DFT results

Compound & Symmetry & System & Theory & Ionization potential (IP) [eV] & measured \\
\hline
HfO$_{2}$ & No. 137 & (100) facet, 7.2 Å film & DFT (PBE) & 5.9 & - \\
columbite TiO$_{2}$ & - & (001) facet, 4.9 Å film & DFT (LDA) & 7.2 & TiO2 (P42/mnm): ionisation energy = 7.36 eV (single crystal, (001) face, photoelectron spectroscopy) \\
SnPtSe$_{4}$ & No. 12 & 2D slab, 1 layer & PBE+D3(BJ) & 5.4 & - \\
SnPtS$_{4}$ & No. 12 & 2D slab, 1 layer & PBE+D3(BJ) & 6.1 & - \\
Pb$_{3}$Se$_{2}$Te & No. 71 & (100) facet, 8.9 Å film & DFT (PBE) & 4.6 & - \\
SnSSe & No. 12 & 2D slab, 1 layer & HSE06@PBE & 6.6 & - \\
MgCdTe$_{2}$ & No. 156 & (11$\bar{2}$0) facet, 9.1 Å film & HSE06@PBE & 6.1 & - \\
Na$_{2}$LiSbO$_{4}$ & No. 187 & (11$\bar{2}$0) facet, 3.6 Å film & DFT (PBEsol) & 4.3 & - \\